Simulation summary

crystal, space group, method, cell volume per atom [A^3/atom], experiment
Au₂Nb₃, I4/mmm, BLYP, 18.8, volume = 17.34 Å³/atom (diffraction)